Calculated properties

Within r2SCAN+rVV10, GaAlSe3 in Cc (at T = 300 K) is found to have a phonon thermal conductivity (κ_ph) of 6.2 W m-1 K-1, an isotope-pure lattice thermal conductivity (LTC) of 6.3 W m-1 K-1, a lattice thermal conductivity κ_L for 100 nm grains of 3.3 W m-1 K-1, a phonon thermal diffusivity D_ph of 4.0 mm²/s, a C_V/V of 1.54 MJ/(m³ K) and an anharmonic phonon line width in % of frequency (heat-capacity-weighted average) of 0.89.
ZnMnGa4S8 in P-4 (at T = 300 K) was studied in r²SCAN, where its lattice thermal conductivity along the a axis equals 10 W m-1 K-1, its phonon thermal conductivity along b equals 10 W m-1 K-1 and its κ_L along c equals 14 W m-1 K-1.
SrZrSi2O7 in C2 (at T = 300 K) was studied in r²SCAN, where its phonon thermal conductivity (κ_ph) equals 3.7 W m-1 K-1, its isotope-pure lattice thermal conductivity (LTC) equals 3.7 W m-1 K-1, its lattice thermal conductivity κ_L for 100 nm grains equals 2.9 W m-1 K-1, its phonon thermal diffusivity D_ph equals 1.7 mm²/s, its C_V/V equals 2.19 MJ/(m³ K) and its anharmonic phonon line width in % of frequency (heat-capacity-weighted average) equals 2.1.
Within r²SCAN, KV5S8 in Cm (at T = 300 K) is found to have a lattice thermal conductivity along the a axis of 2.6 W m-1 K-1, a phonon thermal conductivity along b of 6.4 W m-1 K-1 and a κ_L along c of 2.4 W m-1 K-1.
MgHg2CdSe4 in I-42m (at T = 300 K) was studied in r2SCAN+rVV10, where its lattice thermal conductivity along the a axis equals 0.68 W m-1 K-1, its phonon thermal conductivity along b equals 0.68 W m-1 K-1 and its κ_L along c equals 0.36 W m-1 K-1.
ScAlSe3 in Pnma (at T = 600 K) was studied in r2SCAN+rVV10, where its phonon thermal conductivity (κ_ph) equals 3.6 W m-1 K-1, its isotope-pure lattice thermal conductivity (LTC) equals 3.6 W m-1 K-1, its lattice thermal conductivity κ_L for 100 nm grains equals 2.4 W m-1 K-1, its phonon thermal diffusivity D_ph equals 2.3 mm²/s, its C_V/V equals 1.57 MJ/(m³ K) and its anharmonic phonon line width in % of frequency (heat-capacity-weighted average) equals 2.3.
Within r2SCAN+rVV10, Ba3LaYS6 in R-3c (at T = 300 K) is found to have a lattice thermal conductivity along the a axis of 1.4 W m-1 K-1, a phonon thermal conductivity along b of 1.4 W m-1 K-1 and a κ_L along c of 2.3 W m-1 K-1.
Within r²SCAN, arsenopyrite-type RhP2 in P21/c (at 600 K) is found to have a lattice thermal conductivity along the a axis of 18 W m-1 K-1, a phonon thermal conductivity along b of 21 W m-1 K-1 and a κ_L along c of 20 W m-1 K-1.
Within r²SCAN, La2Cu2O5 in P42/m (at T = 600 K) is found to have a lattice thermal conductivity along the a axis of 3.3 W m-1 K-1, a phonon thermal conductivity along b of 3.3 W m-1 K-1 and a κ_L along c of 3.7 W m-1 K-1.
Co3(BO3)2 in Pnnm (at 600 K) was studied in r2SCAN+U, where its phonon thermal conductivity (κ_ph) equals 3.5 W m-1 K-1, its isotope-pure lattice thermal conductivity (LTC) equals 3.6 W m-1 K-1, its lattice thermal conductivity κ_L for 100 nm grains equals 2.9 W m-1 K-1, its phonon thermal diffusivity D_ph equals 0.93 mm²/s, its C_V/V equals 3.76 MJ/(m³ K) and its anharmonic phonon line width in % of frequency (heat-capacity-weighted average) equals 4.2.
Within r²SCAN, SrCaAl2Si2N6 in P1 (at 300 K) is found to have a phonon thermal conductivity (κ_ph) of 13 W m-1 K-1, an isotope-pure lattice thermal conductivity (LTC) of 13 W m-1 K-1, a lattice thermal conductivity κ_L for 100 nm grains of 6.0 W m-1 K-1, a phonon thermal diffusivity D_ph of 5.7 mm²/s, a C_V/V of 2.25 MJ/(m³ K) and an anharmonic phonon line width in % of frequency (heat-capacity-weighted average) of 1.1.
Within r2SCAN+U, Ca3NiMnO6 in R-3c (at T = 600 K) is found to have a phonon thermal conductivity (κ_ph) of 2.7 W m-1 K-1, an isotope-pure lattice thermal conductivity (LTC) of 2.7 W m-1 K-1, a lattice thermal conductivity κ_L for 100 nm grains of 2.4 W m-1 K-1, a phonon thermal diffusivity D_ph of 0.80 mm²/s, a C_V/V of 3.39 MJ/(m³ K) and an anharmonic phonon line width in % of frequency (heat-capacity-weighted average) of 5.6.
Within r2SCAN+U, GaZrMoO6 in P42nm (at T = 300 K) is found to have a lattice thermal conductivity along the a axis of 5.1 W m-1 K-1, a phonon thermal conductivity along b of 5.1 W m-1 K-1 and a κ_L along c of 4.6 W m-1 K-1.
Within r²SCAN, K2MgF4 in I4/mmm (at 300 K) is found to have a phonon thermal conductivity (κ_ph) of 4.0 W m-1 K-1, an isotope-pure lattice thermal conductivity (LTC) of 4.0 W m-1 K-1, a lattice thermal conductivity κ_L for 100 nm grains of 3.3 W m-1 K-1, a phonon thermal diffusivity D_ph of 1.6 mm²/s, a C_V/V of 2.48 MJ/(m³ K) and an anharmonic phonon line width in % of frequency (heat-capacity-weighted average) of 3.6.
Na2Si2S5 in Cmcm (at T = 300 K) was studied in r²SCAN, where its phonon thermal conductivity (κ_ph) equals 0.59 W m-1 K-1, its isotope-pure lattice thermal conductivity (LTC) equals 0.59 W m-1 K-1, its lattice thermal conductivity κ_L for 100 nm grains equals 0.53 W m-1 K-1, its phonon thermal diffusivity D_ph equals 0.39 mm²/s, its C_V/V equals 1.52 MJ/(m³ K) and its anharmonic phonon line width in % of frequency (heat-capacity-weighted average) equals 7.7.
Within r2SCAN+U, CoPt2O6 in P-31m (at 600 K) (remark: metallic, and in good metals electrons carry most of the heat; the lattice part leaves out scattering by electrons, so may be too high) is found to have a lattice thermal conductivity along the a axis of 12 W m-1 K-1, a phonon thermal conductivity along b of 12 W m-1 K-1 and a κ_L along c of 4.5 W m-1 K-1.
Cu2HgGeSeS3 in Cm (at T = 300 K) was studied in r²SCAN, where its lattice thermal conductivity along the a axis equals 1.8 W m-1 K-1, its phonon thermal conductivity along b equals 1.8 W m-1 K-1 and its κ_L along c equals 1.3 W m-1 K-1.
ZrRuI6 in P31m (at T = 600 K) was studied in r2SCAN+rVV10, where its phonon thermal conductivity (κ_ph) equals 0.64 W m-1 K-1, its isotope-pure lattice thermal conductivity (LTC) equals 0.64 W m-1 K-1, its lattice thermal conductivity κ_L for 100 nm grains equals 0.56 W m-1 K-1, its phonon thermal diffusivity D_ph equals 0.56 mm²/s, its C_V/V equals 1.14 MJ/(m³ K) and its anharmonic phonon line width in % of frequency (heat-capacity-weighted average) equals 4.8.
LaCoIrO6 in P312 (at T = 300 K) was studied in r2SCAN+U, where its phonon thermal conductivity (κ_ph) equals 5.4 W m-1 K-1, its isotope-pure lattice thermal conductivity (LTC) equals 5.4 W m-1 K-1, its lattice thermal conductivity κ_L for 100 nm grains equals 4.1 W m-1 K-1, its phonon thermal diffusivity D_ph equals 2.2 mm²/s, its C_V/V equals 2.44 MJ/(m³ K) and its anharmonic phonon line width in % of frequency (heat-capacity-weighted average) equals 1.2.
YPaS4 in C2/m (at T = 600 K) was studied in r2SCAN+rVV10, where its phonon thermal conductivity (κ_ph) equals 3.7 W m-1 K-1, its isotope-pure lattice thermal conductivity (LTC) equals 3.7 W m-1 K-1, its lattice thermal conductivity κ_L for 100 nm grains equals 2.5 W m-1 K-1, its phonon thermal diffusivity D_ph equals 2.5 mm²/s, its C_V/V equals 1.50 MJ/(m³ K) and its anharmonic phonon line width in % of frequency (heat-capacity-weighted average) equals 3.3.
Al2O3 (alumina) in Pbca (at T = 300 K) was studied in r²SCAN, where its phonon thermal conductivity (κ_ph) equals 20 W m-1 K-1, its isotope-pure lattice thermal conductivity (LTC) equals 20 W m-1 K-1, its lattice thermal conductivity κ_L for 100 nm grains equals 13 W m-1 K-1, its phonon thermal diffusivity D_ph equals 6.3 mm²/s, its C_V/V equals 3.13 MJ/(m³ K) and its anharmonic phonon line width in % of frequency (heat-capacity-weighted average) equals 0.83. As measured, Al2O3 (alumina) has a thermal conductivity of 30 W/(m K) (ceramic, 298 K).
Within r2SCAN+U+rVV10, Mg3CoCl8 in R-3m (at T = 300 K) is found to have a lattice thermal conductivity along the a axis of 6.7 W m-1 K-1, a phonon thermal conductivity along b of 6.7 W m-1 K-1 and a κ_L along c of 1.3 W m-1 K-1.
Within r2SCAN+rVV10, Y3BiS6 in R-3 (at T = 300 K) is found to have a lattice thermal conductivity along the a axis of 3.1 W m-1 K-1, a phonon thermal conductivity along b of 3.1 W m-1 K-1 and a κ_L along c of 3.2 W m-1 K-1.
Within r2SCAN+rVV10, ordered Mg0.5Hg0.5Se in P21/m (at T = 300 K) is found to have a lattice thermal conductivity along the a axis of 1.8 W m-1 K-1, a phonon thermal conductivity along b of 1.3 W m-1 K-1 and a κ_L along c of 1.7 W m-1 K-1.
BN (boron nitride) in P-6m2 (at T = 300 K) was studied in r2SCAN+rVV10, where its lattice thermal conductivity along the a axis equals 320 W m-1 K-1, its phonon thermal conductivity along b equals 320 W m-1 K-1 and its κ_L along c equals 6.2 W m-1 K-1. When BN (P63/mmc) is measured, the thermal conductivity is 390 W/(m K) (polycrystal, in the basal plane, 295 K, steady state). When BN (hexagonal (α-BN), P63/mmc) is measured, the thermal conductivity is 2.9 W/(m K) (along c).
CaF2 (calcium fluoride) in P42/mnm (at T = 300 K) was studied in r²SCAN, where its lattice thermal conductivity along the a axis equals 6.2 W m-1 K-1, its phonon thermal conductivity along b equals 6.2 W m-1 K-1 and its κ_L along c equals 9.6 W m-1 K-1. In the lab, CaF2 (fluorite, Fm-3m) shows a thermal conductivity of 9.7 W/(m K) (300 K) and a thermal conductivity of 9.71 W/(m K).
Within r²SCAN, Sr2Ni2ZrS5 in C2/m (at 300 K) is found to have a phonon thermal conductivity (κ_ph) of 1.9 W m-1 K-1, an isotope-pure lattice thermal conductivity (LTC) of 1.9 W m-1 K-1, a lattice thermal conductivity κ_L for 100 nm grains of 1.6 W m-1 K-1, a phonon thermal diffusivity D_ph of 0.99 mm²/s, a C_V/V of 1.92 MJ/(m³ K) and an anharmonic phonon line width in % of frequency (heat-capacity-weighted average) of 2.8.
CeVO4Cl in C2/m (at T = 600 K) was studied in r²SCAN, where its phonon thermal conductivity (κ_ph) equals 1.6 W m-1 K-1, its isotope-pure lattice thermal conductivity (LTC) equals 1.6 W m-1 K-1, its lattice thermal conductivity κ_L for 100 nm grains equals 1.5 W m-1 K-1, its phonon thermal diffusivity D_ph equals 0.71 mm²/s, its C_V/V equals 2.32 MJ/(m³ K) and its anharmonic phonon line width in % of frequency (heat-capacity-weighted average) equals 7.8.
α-PbO2-type germanium dioxide (at T = 600 K) was studied in r²SCAN, where its lattice thermal conductivity along the a axis equals 13 W m-1 K-1, its phonon thermal conductivity along b equals 11 W m-1 K-1 and its κ_L along c equals 14 W m-1 K-1.
diyttrium carbide electride in R-3m (at T = 600 K) was studied in r2SCAN+rVV10, where its lattice thermal conductivity along the a axis equals 9.6 W m-1 K-1, its phonon thermal conductivity along b equals 9.6 W m-1 K-1 and its κ_L along c equals 4.6 W m-1 K-1.
SrMgGe2O6 in C2/c (at T = 300 K) was studied in r²SCAN, where its phonon thermal conductivity (κ_ph) equals 5.2 W m-1 K-1, its isotope-pure lattice thermal conductivity (LTC) equals 5.3 W m-1 K-1, its lattice thermal conductivity κ_L for 100 nm grains equals 3.5 W m-1 K-1, its phonon thermal diffusivity D_ph equals 2.1 mm²/s, its C_V/V equals 2.46 MJ/(m³ K) and its anharmonic phonon line width in % of frequency (heat-capacity-weighted average) equals 1.7.
FeTa2S6 in Cm (at T = 300 K) was studied in r2SCAN+rVV10, where its phonon thermal conductivity (κ_ph) equals 23 W m-1 K-1, its isotope-pure lattice thermal conductivity (LTC) equals 23 W m-1 K-1, its lattice thermal conductivity κ_L for 100 nm grains equals 8.6 W m-1 K-1, its phonon thermal diffusivity D_ph equals 12 mm²/s, its C_V/V equals 1.94 MJ/(m³ K) and its anharmonic phonon line width in % of frequency (heat-capacity-weighted average) equals 0.53.